Simulation summary

palmierite-type Sr3V2O8; r2SCAN meta-GGA; volume 14.1 Å³/atom; vs experiment: volume = 14.10 Å³/atom (diffraction)
LaRh2SiP (I4mm); SOGGA; volume 16.4 Å³/atom
HfZr5O6 (P-62m); SCAN+rVV10; volume 12.7 Å³/atom
Ga2PSb (Pmn21); r2SCAN meta-GGA; volume 24.2 Å³/atom
YSc3Al4O12 (Pm); r²SCAN+D3(BJ)-ATM; volume 9.5 Å³/atom
AgZn2GaO4 (Fmm2); MACE-MPA-0 (machine-learned potential); volume 13.2 Å³/atom
Ca2BiSbSe4F2 (Imma); rev-vdW-DF2; volume 23.3 Å³/atom
NbVNi6 (P-6m2); SevenNet-l3i5 (machine-learned potential); volume 11.7 Å³/atom